Simulation summary

Task: estimate the DFT-PBEsol result for the (010) facet of ordered NiGe0.5Si0.5 [Pmc2_1, no. 26] (film thickness 17.0 Å).
Answer: mean density of states in a window of roughly ±0.2 eV centred on E_F 0.426 states/eV per atom

Task: estimate the DFT-PBEsol result for LiBeIrCu [F-43m].
Answer: mean density of states in a window of roughly ±0.4 eV centred on E_F 0.264 states/eV per atom

Q: What does DFT (r2SCAN) give for a substitutional sulfur impurity at the nitrogen site (next to 6 Nb) in C1 N2 Nb2 W1 [P3m1, no. 156] (sublattice concentration 1/8) (remark: doubtful: it includes the strain energy of another functional's geometry)?
A: The substitutional energy is 2.00 eV.

Q: What does HSE06@PBE give for the (11-20) facet of wurtzite SiC (4.6 Å slab, dangling bonds saturated with H)?
A: The E_vac − E_VBM is 6.17 eV.

Task: estimate the DFT-PBE result for the (11-20) surface of InAlN2 [P3m1] (10.0 Å film).
Answer: E_vac − E_VBM 5.29 eV

Task: estimate the DFT-PBEsol result for Ge2 N4 Sn1 [P2_1/m, no. 11] (remark: doubtful).
Answer: direction-averaged optical dielectric constant 5.732

Task: estimate the DFT-PBE result for Br2 Cu6 F1 I3 [P31m, no. 157] (remark: doubtful: it includes the strain energy of another functional's geometry).
Answer: enthalpy of formation -0.29 eV atom⁻¹

Q: What does DFT (LDA) give for a neutral gallium-site vacancy (site 2 of 2) in Ga2 In1 O6 Sc1 [R3, no. 146] (relative to the pure elements, supercell of 40 atoms) (remark: doubtful: it includes the strain energy of another functional's geometry)?
A: The E_f is 9.38 eV.

Q: What does PET-OMat-S (machine-learned potential) give for ordered W0.5Mo0.5GeSi [Cm, no. 8] (remark: without LO-TO splitting)?
A: The top zone-centre optical mode is 351 cm⁻¹.

Q: What does DFT-PBEsol give for EuGe2-type CaSi2?
A: The mean density of states in a window of roughly ±0.4 eV centred on E_F is 0.197 states/eV per atom.

Task: estimate the PBE+D3(BJ) result for Ga2 In4 Se5 Te1 [Cm, no. 8].
Answer: theoretical bandgap energy 0.23 eV

Task: estimate the DFT (r2SCAN) result for As2 Nb3 V3 [R32, no. 155].
Answer: V/N 15.0 A^3/atom

Q: What does DFT-PBEsol give for a substitutional tin impurity at the aluminum site in Al2 O4 Zn1 [I4_1/amd, no. 141] (sublattice concentration 1/8) (remark: doubtful)?
A: The substitutional energy is 6.29 eV.

Q: What does DFT-PBEsol give for Al4 Li5 [P-3m1, no. 164]?
A: The elastic tensor component C33 is 106.0 GPa and the elastic tensor component C44 is 34.40 GPa.

Task: estimate the DFT-PBE result for the (100) surface of MnCoB2 [Pmn21] (7.6 Å film).
Answer: work function φ 4.95 eV

Q: What does SevenNet-l3i5 (machine-learned potential) give for the (10-10) facet of Mo3 Te3 Tl1 [P6_3/m, no. 176] (film thickness 8.4 Å)?
A: The surface energy σ is 0.05 J/m².

Task: estimate the HSE06@PBE result for the (11-20) facet of Al1 In2 P3 [P3m1, no. 156] (film thickness 4.1 Å).
Answer: E_vac − E_VBM 6.03 eV

Q: What does PET-OMat-S (machine-learned potential) give for Re1 Si4 V1 [C2/m, no. 12]?
A: The frequency of the lowest Γ-point optical mode (negative values denote imaginary frequencies) is 172.7 cm⁻¹.

Task: estimate the DFT-PBEsol result for a substitutional chlorine impurity at the nitrogen site (next to 5 Hf and 1 Zr) in ordered Hf0.8Zr0.2N [I4/m, no. 87] (doped with 20% chlorine).
Answer: mean density of states in a window of roughly ±0.4 eV centred on E_F 0.339 states/eV per atom

Task: estimate the DFT-PBE result for a substitutional bismuth impurity at the germanium site in rutile GeO2 (sublattice concentration 1/8).
Answer: theoretical maximum gap around the Fermi energy 0.260 eV and theoretical highest occupied to lowest unoccupied eigenvalue gap 0.000 eV
In the lab, undoped GeO2 (rutile, P42/mnm) shows a band gap of 4.68 eV (10 K, optical absorption).

Task: estimate the DFT-PBE result for ordered LiTa0.5Nb0.5O3 [R3, no. 146].
Answer: theoretical bandgap energy 3.51 eV

Task: estimate the DFT-PBE result for a substitutional ruthenium impurity at the cobalt site in Co1 Ni1 Si6 Ti1 [P3m1, no. 156] (sublattice concentration 1/4).
Answer: mean density of states in a window of roughly ±0.4 eV centred on E_F 0.330 states/eV per atom

Task: estimate the DFT-PBE result for B1 Ca2 Si3 [R32, no. 155].
Answer: theoretical bandgap energy 0.00 eV

Q: What does DFT (LDA) give for a neutral lithium-site vacancy in B1 LiH (Li-rich environment, 54 atoms per supercell)?
A: The E_f is 3.23 eV.